Task: estimate the HSE06 hybrid DFT result for InGa2AlP4 (P3m1) (on the lattice of InGa2AlAs4).
Answer: calculated minimum vertical band gap 1.475 eV

Task: estimate the GLLB-SC result for Al2BP3 (I-4m2) (strained +4.5% in shear between [110] and [001]).
Answer: calculated minimum vertical band gap 1.776 eV

Task: estimate the HSE06 hybrid DFT result for ordered Cd0.4Hg0.4Zn0.2S (R3m) ((0001)-plane biaxial strain: +1.5%).
Answer: calculated minimum vertical band gap 1.154 eV, strain energy 3.516 meV atom⁻¹ and average in-plane stress (σxx + σyy)/2 (tensile > 0) 1.518 GPa

Task: estimate the DFT (PBEsol) result for AlCNSi (P3m1).
Answer: calculated minimum vertical band gap 4.096 eV

Q: What does RS-DDH give for AuClCs2 (R3m)?
A: The calculated minimum vertical band gap is 4.686 eV.

Q: What does HISS give for BiInSe2 (R3m) (with the lattice vectors of YInSe2)?
A: The calculated minimum vertical band gap is 0.599 eV.

Task: estimate the WC result for F2SSr2 (P-3m1).
Answer: calculated minimum vertical band gap 3.477 eV

Q: What does DFT-LDA give for SnPtS2TeSe (C2/m) (+2.4% uniaxial strain along [010], other dimensions held)?
A: The calculated minimum vertical band gap is 0.492 eV.

Q: What does HSE06 hybrid DFT give for rhombohedral aluminium carbide?
A: The calculated minimum vertical band gap is 2.927 eV.

Q: What does DD-r2SCANH+SOC give for Cs2P2Si (Ibam)?
A: The calculated minimum vertical band gap is 2.933 eV.

Task: estimate the HSE06 hybrid DFT result for cuprous aluminum tetrabromide (I-4).
Answer: calculated minimum vertical band gap 4.195 eV
Experiment gives CuAlBr4 (P-42c) an optical gap of 4.39 eV (powder, diffuse reflectance onset).

Task: estimate the HSE06 hybrid DFT result for Cl6CsNa2Rh (R-3) (at 4 GPa).
Answer: calculated minimum vertical band gap 3.777 eV

Task: estimate the HSE06 hybrid DFT result for In3AlPAs3 (Pmm2) (at 4 GPa).
Answer: calculated minimum vertical band gap 1.367 eV

Task: estimate the DSH result for RbNaZnS2 (C2/c) (on the lattice of CsNaZnS2).
Answer: calculated minimum vertical band gap 4.318 eV

Task: estimate the HSE06 hybrid DFT result for Ag2ZnPbSe4 (I-4).
Answer: calculated minimum vertical band gap 0.225 eV

Q: What does HSE06 hybrid DFT give for Ag2ClCs3 (P4/mmm)?
A: The calculated minimum vertical band gap is 1.204 eV.

Task: estimate the M06-SX result for PbSeSnTe (P6_3mc).
Answer: calculated minimum vertical band gap 1.290 eV

Q: What does r2SCAN meta-GGA give for ordered In0.5Ga0.25Al0.25P (R3m) (with the lattice vectors of In2GaAlAs4)?
A: The calculated minimum vertical band gap is 0.836 eV.

Task: estimate the HSE06 hybrid DFT result for Al2B2GaN5 (Cm) (strained +1.8% in shear between [001] and [010]).
Answer: calculated minimum vertical band gap 4.312 eV, strain energy 1.633 meV atom⁻¹ and shear component of the stress tensor 3.381 GPa

Q: What does rev-vdW-DF2 give for As4BeCdGe2 (I-4) (+2% [001] uniaxial strain)?
A: The calculated minimum vertical band gap is 0.207 eV.

Q: What does WC give for ordered BaZr0.5Ti0.5O3 (Fm-3m) (+1.5% [111] uniaxial strain)?
A: The calculated minimum vertical band gap is 2.279 eV.

Task: estimate the HSE06 hybrid DFT result for Bi2CaHfO6 (R3) ((0001)-plane biaxial strain: -2.4%).
Answer: calculated minimum vertical band gap 4.380 eV, strain energy 11.11 meV atom⁻¹ and average in-plane stress (σxx + σyy)/2 (tensile > 0) -5.069 GPa

Q: What does HSE06+D3(BJ) give for BiS3Sb (Pmn2_1) (with the lattice vectors of BiSbSe3)?
A: The calculated minimum vertical band gap is 1.961 eV.

Task: estimate the HSE06 hybrid DFT result for ordered InGa0.5Al0.5O3 (P-6m2).
Answer: calculated minimum vertical band gap 3.844 eV

Q: What does LC-ωPBE give for Cu2CdSnTe4 (I-42m) (remark: doubtful)?
A: The calculated minimum vertical band gap is 4.786 eV.

Task: estimate the vdW-DF-cx result for rubidium germyl (R3m) (with the lattice vectors of CsGeH3).
Answer: calculated minimum vertical band gap 1.924 eV

Task: estimate the r2SCAN+D3(BJ) result for OSeY (Cmce) (with the lattice vectors of YSO).
Answer: calculated minimum vertical band gap 1.848 eV

Task: estimate the HSE06 hybrid DFT result for AgF6RbTi (P312) (with the lattice vectors of KAgTiF6).
Answer: calculated minimum vertical band gap 4.844 eV

Task: estimate the HSE06 hybrid DFT result for Ca3Ga2O6 (I4/mmm) (at 6 GPa).
Answer: calculated minimum vertical band gap 4.411 eV

Q: What does SOGGA11-X give for wurtzite carborundum?
A: The calculated minimum vertical band gap is 7.050 eV.
Measurements on SiC (3C, F-43m) find a smallest direct gap of 6.0 eV (298 K).

Task: estimate the DD-r2SCANH result for CRb (Immm).
Answer: calculated minimum vertical band gap 6.324 eV

Task: estimate the HSEsol+SOC result for Ba2Bi2O5 (Ima2).
Answer: calculated minimum vertical band gap 0.786 eV